First-principles data

crystal, space group, system, functional, result, observed
cubic Ag (silver), Fm-3m, at 10 GPa, PBEsol, average volume per atom 15.5 Å^3/atom, "Ag (Fm-3m) at ambient pressure: volume 17.05 Å³/atom (293 K, diffraction)"
zircon-type hafnium silicate, -, at 3 GPa, PBEsol, Hill-averaged shear modulus GH 111.4 GPa; Young's modulus (Voigt–Reuss–Hill average) 290.2 GPa; elastic stiffness constant C11 459.6 GPa; elastic stiffness constant C12 80.00 GPa; elastic stiffness constant C13 160.0 GPa, "HfSiO4 (I41/amd) at ambient pressure: Young's modulus 297 GPa (powder, nanoindentation)"
tetragonal NaZnSb (sodium zinc antimonide), P4/nmm, at 2 GPa, PET-MAD-S 1.6 (machine-learned potential), average volume per atom 22.7 Å^3/atom, NaZnSb (P4/nmm) at ambient pressure: volume 24.61 Å³/atom (diffraction)
cubic ScNiBi, F-43m, on the lattice of YNiBi, LDA, theoretical bandgap energy 0.17 eV, -
KZnAs, P63/mmc, on the lattice of KZnSb, PBEsol, average distance from each atom to its closest neighbor 2.960 angstrom; avg. NN distance at the As site (3 neighbors) 2.598 angstrom, -
hexagonal TiWHfC, P-6m2, -, PET-OMAD-S (machine-learned potential), minimum optical phonon frequency ω_min at the Γ point (imaginary modes negative) 22.09 cm⁻¹, -
wurtzite MgSe, P63mc, at 3 GPa, PBEsol, theoretical min. direct gap 2.742 eV, "MgSe (zinc blende, F-43m) at ambient pressure: band gap 4.05 eV (300 K)"
c-boron arsenide, -, +1% biaxial strain in the (001) plane, PBEsol on HSE06 bands + spin-orbit coupling, "directionally averaged electron mobility at 300 K 2015 cm²/(V s); electron mobility at 300 K averaged over directions in the strained plane 2799 cm²/(V s); cross-plane electron mobility (normal to the strained plane, 300 K) 446.9 cm²/(V s); hole mobility μh at 300 K (averaged over directions) 4969 cm²/(V s); in-plane averaged hole mobility μh (strained plane, T = 300 K) 5145 cm²/(V s); p-type carrier mobility at 300 K, perpendicular to the plane of applied strain 4618 cm²/(V s)", -
SnGeO4, Cmmm, -, PBEsol, B0 210 GPa, -
V3HfCN3, P4mm, -, PBE, density of states N(E) averaged over approximately EF ± 0.2 eV 0.770 states/eV per atom, -
tetragonal SnGeSi₄, I-4m2, -, PBEsol, "minimum optical phonon frequency ω_min at the Γ point (imaginary modes negative) 75.88 cm⁻¹; lattice thermal conductivity at 300 K, averaged over x, y and z 29.70 W/m·K; κL perpendicular to c at 300 K 36.12 W/m·K; lattice thermal conductivity (κxx + κyy + κzz)/3 at 300 K with one isotope per element 33.35 W/m·K", -
cubic Cu₂O (cuprous oxide), Pn-3m, "+1% biaxial strain in the (001) plane, other dimensions held", rigid-ion Morse (force field), energy relative to the unstrained structure 1.715 meV/atom; avg. in-plane stress (+ = tension) 2.059 GPa, -
GaBP2, P-4m2, -0.5% biaxial strain in the (001) plane, PET-MAD-S 1.6 (machine-learned potential), average volume per atom 15.5 Å^3/atom, -
zinc-blende AlAs, F-43m, -, PBE+D3, average volume per atom 23.1 Å^3/atom, volume 22.67 Å³/atom (diffraction)
antifluorite dirhodium phosphide, -, -, PBEsol, theoretical density 9.531 g/cc; average distance from each atom to its closest neighbor 2.375 angstrom; lattice parameter a 5.485 angstrom; avg. NN distance at the Rh site (4 neighbors) 2.375 angstrom, "density 9.13 g/cm³ (cubic), a = 5.51 Å (fluorite type)"
W, Im-3m, -1% biaxial strain in the (111) plane, MACE-MPA-0 (machine-learned potential), energy relative to the unstrained structure 5.813 meV/atom; avg. in-plane stress (+ = tension) -5.916 GPa, -